Task: estimate the GGA-PBE result for NH₃BH₃ (Pmn2₁).
Answer: average volume per atom 9 Å3/atom
Experimentally, it has a volume of 8.22 Å³/atom (200 K, diffraction).